DFT results

* ordered Mg0.25Zn0.75O (#115): GW (G0W0@HSE06) calculated minimum direct band gap 3.748 eV [measured: Mg0.25Zn0.75O (alloy, P63mc): band gap = 3.83 eV (film, optical absorption)]
* Ba2LaAsO6 (#12): HSE06 calculated minimum direct band gap 5.697 eV